Calculated properties

- chalcopyrite MgSiN2 (I-42d): PBE0@PBE calculated E_g (direct) 5.613 eV; vs measured: MgSiN2 (Pna21): smallest direct gap 6.35 eV (film, optical transmittance)